DFT results

Crystal  Symmetry  System  expt.  Theory  Result
Cu₂OSe  I-42d  -  -  PBEsol  electronic DOS in a window of about ±0.2 eV centered on the Fermi energy 0.876 states/eV per atom
TiSc₂N  Immm  lattice fixed to that of Sc₂ZrN  -  r²SCAN  electronic DOS in a window of about ±0.2 eV centered on the Fermi energy 0.790 states/eV per atom; ⟨vF⟩ 2.448 10⁵ m/s
InPd₂Mn  Fm-3m  biaxial ε∥ = +1.5%, (001) plane  unstrained InPd2Mn (Fm-3m): ordered moment = 4.3 μB (for Mn, by neutron diffraction)  r2SCAN+SOC  electronic DOS in a window of about ±0.2 eV centered on the Fermi energy 0.428 states/eV per atom; highest spin magnetic moment among all atomic sites 4.187 μ_B; maximum absolute m_orb over all atomic sites 0.007 μ_B
Hf₃MgAs₄  Pm-3m  -  -  HSE06  electronic DOS in a window of about ±0.2 eV centered on the Fermi energy 0.247 states/eV per atom; G_VRH 70.72 GPa; aggregate Young's modulus Y (VRH) 176.9 GPa; stiffness matrix element C11 275.2 GPa; stiffness matrix element C12 39.91 GPa; stiffness matrix element C44 49.66 GPa
MoTa₂N₃  R32  +2% [0001] uniaxial strain  -  r²SCAN  electronic DOS in a window of about ±0.2 eV centered on the Fermi energy 0.393 states/eV per atom; E_strained − E_unstrained 8.775 meV atom⁻¹; uniaxial stress σ (positive in tension) 13.43 GPa
Au₃B₂  R-3c  -  -  r²SCAN  electronic DOS in a window of about ±0.2 eV centered on the Fermi energy 0.248 states/eV per atom
Sc₃Te₂Se  P-3m1  [0001] axis strained by -4.5%, remaining dimensions unchanged  -  r²SCAN  electronic DOS in a window of about ±0.2 eV centered on the Fermi energy 0.665 states/eV per atom; E_strained − E_unstrained 16.30 meV atom⁻¹; uniaxial stress σ (positive in tension) -5.111 GPa
Al₂Co₂Si  P-3m1  +1% [0001] uniaxial strain  -  HSE06  electronic DOS in a window of about ±0.2 eV centered on the Fermi energy 0.421 states/eV per atom; E_strained − E_unstrained 0.904 meV atom⁻¹; uniaxial stress σ (positive in tension) 2.405 GPa